Simulation summary

LuBr2Cl (space group C2/m)
functional: HSE06+D3
cell volume per atom: 31.0 Å³ per atom

Ag2CO3 (space group P21/m)
functional: r2SCAN+D4
cell volume per atom: 12.2 Å³ per atom
observed: volume = 12.57 Å³/atom (diffraction)

KFe₂F₆ (space group Cmmm)
functional: r2SCAN
cell volume per atom: 14.0 Å³ per atom

PbPtS (space group P2₁3)
functional: HSE06+D3
cell volume per atom: 19.3 Å³ per atom

Hf3Ti5Ga2Al2 (space group P-3m1)
functional: r2SCAN
cell volume per atom: 17.6 Å³ per atom

ZrNbAl (space group Pnma)
functional: r2SCAN
cell volume per atom: 19.3 Å³ per atom

Tl₂Ca(CO₃)₂ (space group R-3m)
functional: optB86b-vdW
cell volume per atom: 14.8 Å³ per atom

Y₂Ti₂O₅S₂ (space group I4/mmm)
functional: r2SCAN
cell volume per atom: 14.8 Å³ per atom